{"compound": "wurtz-stannite Cu2MgSiS4", "method": "OFR2", "atomic volume [A^3/atom]": 18, "observed": "volume 18.83 Å³/atom (293 K, diffraction)"}
{"compound": "NaAsSe2", "space_group": "Pbca", "method": "r2SCAN", "atomic volume [A^3/atom]": 27, "observed": "volume 26.13 Å³/atom (diffraction)"}
{"compound": "FeTe2O5Br", "space_group": "P21/c", "method": "LDA", "remark": "it relaxed far from the starting structure", "atomic volume [A^3/atom]": 15, "observed": "volume 16.67 Å³/atom (291 K, diffraction)"}
{"compound": "CsCdAuS2", "space_group": "Cmme", "method": "HSE06+D3", "atomic volume [A^3/atom]": 27, "observed": "volume 27.93 Å³/atom (diffraction)"}
{"compound": "beta-nickel monoaluminide", "method": "revTPSS", "atomic volume [A^3/atom]": 12, "observed": "volume 11.96 Å³/atom (diffraction)"}
{"compound": "chalcopyrite copper aluminum sulfide", "space_group": "I-42d", "method": "LAK", "atomic volume [A^3/atom]": 19, "observed": "volume 18.38 Å³/atom (diffraction)"}
{"compound": "monoclinic nickel diphosphide", "method": "HSEsol", "atomic volume [A^3/atom]": 14, "observed": "volume 14.50 Å³/atom (diffraction)"}
{"compound": "NaVSi2O6", "space_group": "C2/c", "method": "PBE+U", "atomic volume [A^3/atom]": 11, "observed": "volume 10.67 Å³/atom (diffraction)"}
{"compound": "Fe4O5", "space_group": "Cmcm", "method": "r2SCAN+U", "atomic volume [A^3/atom]": 10, "observed": "volume 9.94 Å³/atom (diffraction)"}
{"compound": "AlB2-type uranium diboride", "method": "revPBE", "atomic volume [A^3/atom]": 11, "observed": "volume 11.28 Å³/atom (diffraction)"}
{"compound": "orthorhombic diarsenic pentoxide", "method": "PBE0", "atomic volume [A^3/atom]": 12, "observed": "volume 12.07 Å³/atom (diffraction)"}
{"compound": "BaZnF4", "space_group": "Cmc21", "method": "SCAN", "atomic volume [A^3/atom]": 15, "observed": "volume 14.87 Å³/atom (200 K, diffraction)"}
{"compound": "KZn4(BO3)3", "space_group": "P2/c", "method": "HSE06+D3", "atomic volume [A^3/atom]": 12, "observed": "volume 12.70 Å³/atom (diffraction)"}
{"compound": "strontium ferrite", "space_group": "P63/mmc", "method": "revPBE", "atomic volume [A^3/atom]": 11, "observed": "volume 10.81 Å³/atom (293 K, diffraction)"}
{"compound": "hexagonal Laves phase TaFe2", "method": "PBE0", "atomic volume [A^3/atom]": 14}
{"compound": "copper zinc silicon sulfide", "space_group": "Pmn21", "method": "B3LYP", "atomic volume [A^3/atom]": 19, "observed": "volume 18.26 Å³/atom (296 K, diffraction)"}
{"compound": "Lu5Ge3", "space_group": "P63/mcm", "method": "MS2", "atomic volume [A^3/atom]": 22}
{"compound": "sodium peroxide", "space_group": "P-62m", "method": "HSE06", "atomic volume [A^3/atom]": 12, "observed": "volume 12.48 Å³/atom (diffraction)"}
{"compound": "CABB double perovskite", "method": "rev-vdW-DF2", "atomic volume [A^3/atom]": 36}
{"compound": "perovskite potassium nickel trifluoride", "method": "r2SCAN+rVV10", "atomic volume [A^3/atom]": 13}
{"compound": "BaLa2In2Se7", "space_group": "Pbam", "method": "revPBE+D3", "atomic volume [A^3/atom]": 27}
{"compound": "orthorhombic silver(I) chromate", "method": "vdW-DF-cx", "atomic volume [A^3/atom]": 13, "observed": "volume 13.99 Å³/atom (diffraction)"}
{"compound": "CsCuZrS3", "space_group": "Cmcm", "method": "revPBE", "atomic volume [A^3/atom]": 25}
{"compound": "NaCl-type praseodymium arsenide", "method": "BLYP", "atomic volume [A^3/atom]": 30, "observed": "volume 26.96 Å³/atom (diffraction)"}
{"compound": "CaBi2", "space_group": "Cmcm", "method": "r2SCAN", "atomic volume [A^3/atom]": 31, "observed": "volume 30.82 Å³/atom (diffraction)"}
{"compound": "cubic Laves phase LaAl2", "space_group": "Fd-3m", "method": "RPBE", "atomic volume [A^3/atom]": 23}
{"compound": "Heusler Pd2TiSn", "method": "MACE-MPA-0 (a learned potential that was trained on PBE), at its own relaxed structure and not DFT's", "atomic volume [A^3/atom]": 17}
{"compound": "Mn5Si3O12 garnet", "method": "PBE", "atomic volume [A^3/atom]": 11, "observed": "volume 10.40 Å³/atom (diffraction)"}
{"compound": "rhombohedral potassium iodate", "method": "r2SCAN", "atomic volume [A^3/atom]": 18, "observed": "KIO3 (P1): volume 17.78 Å³/atom (diffraction)"}
{"compound": "AuIn2", "space_group": "Fm-3m", "method": "rev-vdW-DF2", "atomic volume [A^3/atom]": 24, "observed": "volume 22.91 Å³/atom (diffraction)"}
{"compound": "bismuthinite (bismuth trisulfide)", "space_group": "Pnma", "method": "PET-OMATPES (a learned potential that was trained on r2SCAN), at its own relaxed structure and not DFT's", "atomic volume [A^3/atom]": 26, "observed": "volume 25.36 Å³/atom (diffraction)"}
{"compound": "GdAlO3 perovskite", "space_group": "Pnma", "method": "PBEsol", "atomic volume [A^3/atom]": 10, "observed": "volume 10.38 Å³/atom (295 K, diffraction)"}